crystal; space group; system; experiment; functional; remark; result
WGeSi; #8; aluminum atom occupying a germanium lattice site (Al(Ge)) (site 2 of 5), 1/15 substitution; -; GGA-PBE; -; density of states within about 0.4 eV of the Fermi level 0.215 states/eV per atom
Al2CO; #187; neutral aluminum-site vacancy (V(Al)) (next to 3 C and 2 O), 32-atom supercell, elemental reference states; -; DFT-LDA; doubtful: it includes the strain energy of another functional's geometry; defect formation energy 6.15 eV
Bi2OS2; -; Zn substituting for Bi (4-fold site) in a sheet, 1 in 8; -; HSE03; doubtful: the run may have ended in a false, metastable or unconverged electronic or spin state; work function 5.33 eV
ZrGeO4; #65; (010) surface, 13.4 Å thick film; -; r²SCAN; -; electron affinity 5.83 eV
Bi2Se; #164; -; -; GGA-PBEsol; -; energy of formation -0.17 eV per atom
WO2; #160; -; WO2 (P21/c): formation enthalpy -560.3 kJ/mol (298 K); PBE+D3(BJ); -; energy of formation -1.90 eV per atom
PbSn3O4; #38; freestanding sheet, 1L; -; DFT-LDA; -; hole mass (harmonic mean over directions) 3.663 m_e
ordered GaP0.75As0.25; #38; neutral gallium-site vacancy (V(Ga)) (next to 4 P), 32-atom supercell, elemental reference states; -; GGA-PBE; -; defect formation energy 4.21 eV
InGaAlAs3; #156; (11-20) surface, 6.2 Å thick film; -; PBEsol+D3; doubtful: it includes the strain energy of another functional's geometry; surface energy 0.83 J/m²
Ga5AlPN2As3; #6; -; -; GGA-PBEsol; -; "density 5.065 g/cm³; mean distance to the nearest neighbour 2.166 Å; lattice constant a 6.425 Å; lattice constant b 3.713 Å; lattice constant c 9.062 Å; β of the conventional cell 90.28 °"
MnAu2; #139; -; ordered moment 3.04 μB (tetragonal, for Mn, 290 K); r²SCAN; -; "density of states within about 0.4 eV of the Fermi level 0.328 states/eV per atom; spin polarisation near the Fermi level -9.53 %; largest spin moment on one atom 4.176 μB"
W3Ge2Si4; #12; (001) surface, 4.5 Å thick film; -; GGA-PBEsol; -; density of states within about 0.2 eV of the Fermi level 0.497 states/eV per atom
WSSe; #160; freestanding sheet, 1L; -; PBE+D3(BJ); -; hole mass (harmonic mean over directions) 0.470 m_e
beta-NaFeO2-type MgSiN2; -; (100) surface, 7.9 Å thick film; MgSiN2 (Pna21): smallest direct gap 6.35 eV (film, optical transmittance); GGA-PBE; -; calculated smallest direct gap 2.326 eV
Al3In2GaSe6; -; freestanding sheet; -; HSE03; doubtful: it includes the strain energy of another functional's geometry; energy of mixing from In5GaSe6 and Al5GaSe6 as such sheets -15.46 meV/atom
In3P2Sb; #156; +2% biaxial epitaxial strain on (0001), i.e. {111} referred to the cubic parent cell; -; GGA-PBEsol; -; calculated gap between filled and empty levels 0.000 eV